We ran GGA-PBE on PdPt4Ga2Al (Pbam, no. 55) and found that its volume is 15.1 Å³ per atom. We ran GGA-PBE on LiSnS2 (R-3m, no. 166) and found that its volume is 19.8 Å³ per atom. When Ta4GaC3 (P63/mmc, no. 194) is calculated with r²SCAN, the volume is 12.7 Å³ per atom. We ran GGA-PBE on La2NiZn5 (Amm2, no. 38) and found that its volume is 19.6 Å³ per atom. We ran HSEsol on Li2AuP (Cmcm, no. 63) and found that its volume is 16.3 Å³ per atom. We ran r²SCAN on potassium hexafluoroprotactinate(V) (Cmme, no. 67) and found that its volume is 16.8 Å³ per atom. We ran GGA-PBE on RbLiSe (P4/nmm, no. 129) and found that its volume is 27.2 Å³ per atom. When Sr-åkermanite (distrontium magnesium disilicate) (P-421m, no. 113) is calculated with HSE, the volume is 13.9 Å³ per atom. In experiments on it, the volume is 13.81 Å³/atom (293 K, diffraction).